First-principles data

TiCaO3 (No. 74) | r2SCANh | computed widest band gap in the vicinity of the Fermi level 3.491 eV | computed E_LUMO − E_HOMO 3.491 eV; vs measured: TiCaO3 (Pnma): band gap = 3.4 eV (ceramic, approximate)
Ag2CuZn3 (Cmmm), (010) surface, 19.0 Å film | HSE12 | vacuum work function 4.60 eV
ilmenite-type MgGeO3, C on the Ge site, site fraction 1/8 | DD-r2SCANH | computed widest band gap in the vicinity of the Fermi level 6.675 eV | computed E_LUMO − E_HOMO 6.675 eV; vs measured: undoped MgGeO3 (Pbca): optical gap = 5.68 eV (polycrystal, 295 K, diffuse reflectance)
SnS (P212121) | DFT-HSE06 | computed direct gap E_g,dir 1.741 eV; vs measured: SnS (orthorhombic layered, Pnma): smallest direct gap = 1.33 eV (single crystal, 300 K, spectroscopic ellipsometry)
NiPdCo2 (100) (No. 119), 3.6 Å slab | BLYP (remark: doubtful: it includes the strain energy of another functional's geometry) | surface energy γ 1.48 J m⁻²
AuTlS2 (P4/mbm), (100) surface, 14.8 Å film | DFT-r2SCAN | IP 5.30 eV
In3CuAu12 (No. 123) | BEEF-vdW | DOS near E_F (about ±0.4 eV) 0.324 states/eV per atom
C11b Cr2Al (I4/mmm), Ga substituting for Al, 1 in 9 | DFT-PBEsol | substitution energy E_sub 0.16 eV
HfZr3Nb2V2N8 (P1) | r2SCAN+rVV10 (remark: doubtful: it includes the strain energy of another functional's geometry) | ΔH_mix relative to Hf2NbVN4 (Cm) and Zr2NbVN4 (Cm) 0.770 meV per atom
BiLa3O (No. 166), F on the O site, site fraction 1/7 | BLYP | DOS near E_F (about ±0.4 eV) 1.117 states/eV per atom
Al4InPAs4 (No. 8) | DFT-HSE06 | computed widest band gap in the vicinity of the Fermi level 1.975 eV | computed E_LUMO − E_HOMO 1.975 eV
GaAgV (No. 129), W on the vanadium site, site fraction 1/8 | GAM | DOS near E_F (about ±0.4 eV) 0.497 states/eV per atom
InGaAlP3 (P21), neutral P-on-Ga antisite, 24-atom cell | DFT-r2SCAN | mean outward relaxation of the nearest neighbours around the defect 0.029 Å | maximum host-atom displacement 0.408 Å
Sc10Ga3As3 (P-62m), Ge substituting for Ga, 1 in 6 | DFT-PBEsol | DOS near E_F (about ±0.4 eV) 0.745 states/eV per atom
Zn8Ag3Sc (No. 156) | r2SCAN+SOC (remark: doubtful: it includes the strain energy of another functional's geometry) | ΔH_mix relative to ScZn2 (P63/mmc) and AgZn2 (P63/mmc) -13.97 meV per atom
MgZn2S2Te (Imm2), (100) surface, 6.0 Å film | r2SCAN+D4 | IP 5.36 eV
In3PtY4 (110) (No. 123), 7.5 Å slab | DFT-PBEsol | vacuum work function 3.68 eV
PtCoSe4, Ga on the Co site in a sheet, site fraction 1/6 | DFT (LDA) (remark: doubtful: it includes the strain energy of another functional's geometry) | substitution energy E_sub -0.16 eV
Al3Pd5 (No. 55), Sn on the Al site (8-fold site), site fraction 1/12 | DFT-HSE06 | substitution energy E_sub 1.46 eV
U3Pd3Sb4 (I-43d) | TASK | maximum local spin moment 2.212 Bohr magnetons
Pd3W (No. 69) | LDA (VWN) | DOS near E_F (about ±0.4 eV) 0.664 states/eV per atom
inverse trirutile V2WO6, Mn on the W site, site fraction 1/4 | r2SCAN+rVV10 | substitution energy E_sub 0.61 eV
Ta6PtSn (Pm-3), neutral Sn-on-Pt antisite, 32-atom cell | LAK | DOS near E_F (about ±0.4 eV) 0.894 states/eV per atom
Ga2B2As3Sb (No. 1) | DFT-r2SCAN | volume 19.1 Å³/atom
UScS3 (Cmcm), Mn substituting for Sc, 1 in 6 | DFT (LDA) | DOS near E_F (about ±0.4 eV) 1.444 states/eV per atom | spin polarisation near the Fermi level 75.43 % | total spin magnetic moment of the cell 18.19 Bohr magnetons | maximum local spin moment 3.565 Bohr magnetons
Co2Ir3W (110) (No. 12), 5.1 Å slab | DFT-PBEsol | DOS near E_F (about ±0.2 eV) 1.379 states/eV per atom | spin polarisation near the Fermi level -29.79 % | maximum local spin moment 1.793 Bohr magnetons
Pd4Zr3Sb4 (No. 1), neutral Zr monovacancy (11-fold site), periodic cell with 33 atoms | BEEF-vdW | DOS near E_F (about ±0.4 eV) 0.491 states/eV per atom
MnAl6 (Cmcm), Sb substituting for Al (site 1 of 3), 1 in 24 | DFT-PBEsol | DOS near E_F (about ±0.4 eV) 0.312 states/eV per atom
GaMg2 (No. 155) | DFT-PBEsol (remark: doubtful) | DOS near E_F (about ±0.4 eV) 0.352 states/eV per atom
In2PtBa (No. 11) | DFT (LDA) | DOS near E_F (about ±0.4 eV) 0.453 states/eV per atom
ZrS2I2 (No. 12), neutral antisite I on the S sublattice (site 1 of 2), periodic cell with 30 atoms | r2SCAN+D3(BJ) | maximum host-atom displacement 0.345 Å
Zn3Cd3Se5Te (No. 8), In on the Cd site (site 2 of 3), site fraction 1/9 | r2SCAN+rVV10+SOC (remark: doubtful: it includes the strain energy of another functional's geometry) | substitution energy E_sub 1.20 eV